Calculated properties

Compound & Symmetry & Case & Theory & Remark & Result & experimental value \\
\hline
CoFe2Ni & P4mm, tetragonal & - & DFT-PBEsol & doubtful: it includes the strain energy of another functional's geometry & ΔE_f 0.05 eV atom⁻¹ & - \\
B20 ruthenium monosilicide & - & uniaxial strain ε = -1.5% along [111] & DFT-PBE & - & computed smallest valence-to-conduction band gap at the same k-point 0.329 eV & unstrained RuSi (P213): band gap 0.26 eV (electrical transport) \\
bismuth antimonate & P-4m2, tetragonal & under an applied pressure of 5 GPa & DFT (r2SCAN) & - & DOS within ~0.2 eV of E_F 0.077 states/eV per atom & - \\
Si8TaTi4Zr3 & Pmm2, orthorhombic & - & DFT (r2SCAN) & doubtful: it includes the strain energy of another functional's geometry & ΔE_f -0.47 eV atom⁻¹ & - \\
C15 Fe2Zr & Fd-3m, cubic & - & DFT-PBEsol & - & cell volume per atom 13.8 Å³ per atom & volume 14.83 Å³/atom (diffraction) \\
COSc2 & R-3m, rhombohedral & (0001)-plane biaxial strain: -0.8% & DFT (r2SCAN) & - & lattice constant a 3.217 Å; c lattice constant 15.94 Å; density ρ 4.112 g/cc; average nearest-neighbor distance 2.267 Å; shortest center-to-vertex distance in the O coordination polyhedron 2.317 Å; largest O–ligand distance in the first coordination shell 2.317 Å & - \\
orthorhombic tridymite (silica) & C2221, orthorhombic & +2% (001) biaxial strain, out-of-plane dimension fixed & non-SCC DFTB (tight binding) & - & E(ε) − E(0) 2.666 meV atom⁻¹; mean in-plane stress σ_∥ (positive = tensile) 1.551 GPa & - \\
tin & Pm-3m, cubic & - & DFT-PBEsol & - & bulk elastic modulus 54 GPa & Sn (I41/amd): bulk modulus 52 GPa (polycrystal, annealed, commercial purity) \\
GaAlNAs & Pmc21 & - & DFT (LDA) & - & computed band-gap energy 0.00 eV & - \\
CrO7Rb6Ti & Pc, monoclinic & - & PBE+U & - & cell volume per atom 21.8 Å³ per atom & - \\
AlCuO6Ti2 & R3, rhombohedral & (0001)-plane biaxial strain: -1.5% & DFT-PBEsol & - & cell volume per atom 9.5 Å³ per atom & - \\
FeMnO4Pt & Imma, orthorhombic & - & DFT (r2SCAN) & - & max. atomic spin moment m_s 4.430 μB & - \\